Computed values

[DFT (PBEsol)] Al₄Sb₃As (space group P4̄3m): K0 = 58 GPa
[PET-OMat-S (machine-learned potential)] SnPbSi₄C₃Ge₃ (space group Cm): K0 = 87 GPa
[PBEsol+D3] SnGeSi₂O₈ (space group Cmm2): K0 = 242 GPa
[SevenNet-0 (machine-learned potential)] TiGeSi₂N₄O₂ (space group P1): K0 = 105 GPa
[MACE-MPA-0 (machine-learned potential)] Al2Ga6PAs7 (space group Cm): K0 = 72 GPa
[DFT (PBEsol)] Mg3H2Cl4 (space group I4/mmm): K0 = 26 GPa
[PET-MAD-S 1.6 (machine-learned potential)] Ba4HF3Cl4 (space group I-42m): K0 = 42 GPa
[PET-MAD-S 1.6 (machine-learned potential)] Si3Ge (space group Fmm2): K0 = 77 GPa
[MACE-MPA-0 (machine-learned potential)] RhCo (space group P63/mmc): K0 = 226 GPa
[MACE-MPA-0+D3(BJ) (machine-learned potential)] Ga5AlSbAs5 (space group P2): K0 = 69 GPa
[DFT-LDA] gray As (space group R-3m): K0 = 64 GPa; vs measured: bulk modulus 59 GPa
[PET-OMat-S (machine-learned potential)] PdNiSi₂ (space group P4mm): K0 = 160 GPa
[PBE+D3(BJ)] Bi4O4BrCl3 (space group I4mm): K0 = 51 GPa
[DFT (PBE)] chalcopyrite AgInSe₂ (space group I4̄2d): K0 = 45 GPa; vs measured: bulk modulus 42 GPa (chalcopyrite)
[PET-OMat-S (machine-learned potential)] Y₂Re₄SiGeC₂ (space group Amm2): K0 = 198 GPa
[SevenNet-l3i5 (machine-learned potential)] SnSiC₂ (space group P6₃mc): K0 = 154 GPa
[r2SCAN meta-GGA] spinel MgIn2O4 (space group Fd-3m): K0 = 148 GPa
[DFT (PBEsol)] Te₅Se₃ (space group Pm3̄m): K0 = 66 GPa
[MACE-MPA-0 (machine-learned potential)] GaB₂P₃ (space group Cmc2₁): K0 = 99 GPa
[r2SCAN meta-GGA] Au (space group Im-3m): K0 = 153 GPa; vs measured: Au (fcc, Fm-3m): bulk modulus 173.5 GPa (298 K)
[DFT (PBEsol)] Si₇Ge (space group P4̄3m): K0 = 91 GPa
[PET-MAD-S 1.6 (machine-learned potential)] NbWO4 (space group Cmmm): K0 = 254 GPa
[DFT (PBE)] RuRh (space group P4/mmm): K0 = 287 GPa
[PBE+D3(BJ)] 3R-MoSe₂ (space group R3m): K0 = 56 GPa; vs measured: MoSe2 (2H, P63/mmc): bulk modulus 45.7 GPa (high-pressure X-ray diffraction)